DFT results

| crystal | symmetry | theory | volume [Å³ per atom] | lab value |
|---|---|---|---|---|
| ordered CuTe₀.₅S₀.₅ | P2₁ | GGA-PBEsol | 19.7 | - |
| NbTa₃N₄O₄ | Cm | MACE-MPA-0 (machine-learned potential) | 13.9 | - |
| CdSn₂TeS₂ | Cmcm | r²SCAN | 26.7 | - |
| Zn₂Pd₃NiLa₄ | Cm | MACE-MPA-0 (machine-learned potential) | 22.7 | - |
| Ga₃AlRh₄Li₈ | P-43m | r²SCAN | 13.1 | - |
| SnInSrH | P3m1 | r²SCAN | 24.8 | - |
| CaWO₄ (calcium tungstate) | P2/c | LDA | 12.1 | CaWO4 (I41/a): volume = 13.03 Å³/atom (diffraction) |
| Ag₄PdNi₃Mg | Imm2 | r²SCAN | 14.7 | - |
| Sn₃Ge₂S₂Se₈ | Cm | HSE06+D3 | 24.7 | - |
| Rb₃HCl₂ | P-3m1 | r²SCAN | 33.4 | - |
| TiZrGe | P-62m | r²SCAN | 18.7 | - |
| NbCrGaC | P63mc | r²SCAN | 12.7 | - |
| SrAl2H2 | P-3m1 | PET-MAD-S 1.6 (machine-learned potential) | 16.7 | volume = 16.75 Å³/atom (diffraction) |
| Pd4Ni4Pt | I4/mmm | HISS | 13.9 | - |
| Ta5Rh | P4/mmm | r2SCAN+D3(BJ)-ATM | 17.1 | - |
| Zn₄Lu₃YP₄O₄ | Pm | GGA-PBEsol | 15.6 | - |